DFT-r2SCAN predicts that LiC<sub>2</sub>HO<sub>2</sub> in P-1 (under uniaxial strain of +1.5% in the [100] direction) has a mean atomic volume of 9.8 Å³/atom. Measurements on unstrained LiC2HO2 (P-1) find a volume of 9.79 Å³/atom (120 K, diffraction).
DFT-r2SCAN predicts that Mg<sub>2</sub>Zn<sub>2</sub>Se<sub>3</sub>Te in Pm has a mean atomic volume of 26.0 Å³/atom.
DFT-HSE06 gives Ga<sub>6</sub>P<sub>5</sub>As in Pmm2 a theoretical E<sub>g</sub> (direct) of 2.186 eV.
PBEsol+DMFT gives TiPt<sub>5</sub> in Cmmm a largest persistent d-electron local moment in the paramagnet of 0.000 Bohr magnetons, a maximum equal-time d-shell moment of 1.546 Bohr magnetons and a quasiparticle mass enhancement of 1.016.
DFT-r2SCAN predicts that CaNi<sub>3</sub>ZnAl in P2/m (under uniaxial strain of -1% in the [100] direction) (remark: without LO-TO splitting) has an ω<sub>max</sub>(Γ) of 370 cm⁻¹.
r2SCAN-L predicts that Cd6STe5 in C222 has a theoretical bandgap of 0.98 eV.
DFT-r2SCAN gives LiNbO3-type LiTaO<sub>3</sub> (under uniaxial strain of -3% in the [0001] direction) a total energy per atom referenced to zero strain of 7.072 meV atom⁻¹ and a tension-positive uniaxial stress of -7.097 GPa.
DFT-HSE06 gives CoSn in P2<sub>1</sub>/m (in the AuSn lattice) a near-Fermi-level density of states (DOS, window half-width ≈ 0.2 eV) of 0.379 states/eV per atom, a near-E<sub>F</sub> spin polarization of -1.95 % and a largest local magnetic moment (spin contribution) of 2.051 Bohr magnetons.
revPBE0 gives Cu3TaS3Se in R3m a theoretical E<sub>g</sub> (direct) of 4.087 eV.
MACE-MPA-0+D3(BJ) (machine-learned potential) predicts that Ba<sub>2</sub>HgO<sub>2</sub>Cl<sub>2</sub> in C2/m has a mean atomic volume of 25.0 Å³/atom.
GW (G0W0 from HSE06) gives vacancy-ordered double perovskite Rb<sub>2</sub>SnCl<sub>6</sub> in Fm-3m (under uniaxial strain of +2% in the [001] direction) a theoretical bandgap of 5.62 eV. Experiment gives unstrained Rb2SnCl6 (Fm-3m) an optical gap of 4.42 eV (powder, diffuse reflectance).
PET-OMAD-S (machine-learned potential) predicts that CsRbS in P4<sub>2</sub>/mmc has an elastic stiffness constant C<sub>44</sub> of 2.28 GPa, a Poisson's ratio from the Hill-averaged bulk and shear moduli of 0.396, a polycrystalline P-wave velocity of 2.586 km/s, a polycrystalline shear wave velocity of 1.072 km/s and a Debye temperature Θ<sub>D</sub> from the average sound velocity of 105.2 K.